Computed values

Crystal; Symmetry; Case; Theory; Remark; Theoretical bandgap energy [eV]; lab value
Pb2BiVO6; Pmm2; -; LAK; -; 1.07; -
SnPbSi2Ge4; I-4; -2% biaxial strain in the (001) plane; DFT-r2SCAN; -; 0.15; -
ordered In0.5Ga0.25Al0.25P; P-4m2; +1% biaxial strain in the (001) plane; HSE06@PBE; -; 2.00; unstrained In0.5Ga0.25Al0.25P (alloy, F-43m): band gap 2.25 eV (disordered alloy, at direct-indirect crossover composition)
ordered Mg0.25Cd0.375Zn0.375O; P3m1; +2.4% biaxial strain in the (11-20) plane; HSE06@PBE; -; 1.60; -
HgZn2Se3; Immm; -; DFT-PBEsol; -; 0.00; -
Ag2CaSiO4; I-42m; -; DFT-PBEsol; -; 0.00; -
Rb2PdCl4; P4/mmm; +2.4% biaxial strain in the (001) plane; BLYP; -; 1.55; -
ordered In0.8Al0.2As0.4Sb0.6; Cm; -; DFT-PBEsol; -; 0.00; -
WCrO6; -; sheet, on the lattice of WMoO6; DFT-PBEsol; doubtful; 0.67; -
AlBN2; P3m1; -; HSE06@PBE; -; 5.27; -
W2MoO9; Cmmm; -1.5% biaxial strain in the (001) plane; HSE06@PBE; -; 1.87; -
WMoTe4; -; sheet, -1.2% biaxial strain in its plane; HSE03; -; 1.50; -
ordered Zr0.75Hf0.25O2; Pmm2; +1.5% uniaxial strain along [100]; WC; -; 3.98; -
ordered Ga0.25Al0.75P0.75As0.25; R3m; -1.2% uniaxial strain along [0001]; DFT-PBEsol; -; 1.24; -
RbBe2BO3F2; R32; -3% uniaxial strain along [0001], other dimensions held; DFT-PBEsol; -; 6.23; unstrained RbBe2BO3F2 (R32): optical gap 8.18 eV (UV absorption edge)
Ga2NCl; P-6m2; -; r2SCAN0; -; 1.58; -
CdSn2O5; Cmcm; -; DFT-PBE; -; 0.39; -
ordered In0.75Al0.25Sb; Cm; Cm order with 38% unlike pairs; PBE0; doubtful: the k-mesh, or the interpolation on it, may be too coarse; 1.19; -
HfGeSi2O8; I-4m2; +1% biaxial strain in the (110) plane; HSE06@PBE; -; 3.12; -
Hf2ZrS2Se4; -; nanosheet, +1% biaxial strain in its plane; HSE06@PBE; -; 1.66; -
PtS2; -; nanosheet; DFT-HSE06; -; 2.64; -
ordered In0.2Ga0.6Al0.2As; Imm2; -; HSEsol; -; 0.92; -
Na2O; Fm-3m; +2.4% uniaxial strain along [111]; DFT (LDA); -; 2.12; -
ordered In0.125Ga0.75Al0.125N; Cm; -1.5% uniaxial strain along [100]; PBEsol+D3(BJ); -; 1.68; -
Bi4S3Te3; R3m; -; PBE0; -; 1.16; Bi2Te1.5S1.5 (alloy, R-3m): band gap 0.2 eV (ARPES at 10-80 K)
CsRbPdBr5Cl; Imm2; -; HSE06@PBE; -; 1.53; -
Ba3Ga3Si2VO14; P321; -; DFT-PBE; -; 1.97; -
BaPbTi2O6; Amm2; -0.75% biaxial strain in the (001) plane; HSE03; -; 3.24; -
Mg4MnO5; I4/mmm; +2% biaxial strain in the (001) plane; DFT-PBEsol; -; 0.00; -
PbCdSeTe; Amm2; at 8 GPa; DFT-PBE; -; 0.00; -
GdScAlN3; Imm2; -; DFT (LDA); -; 0.00; -
tetragonal AgGaS2; -; +3% biaxial strain in the (001) plane, other dimensions held; PBE0@PBE; -; 2.51; unstrained AgGaS2 (chalcopyrite, I-42d): band gap 2.76 eV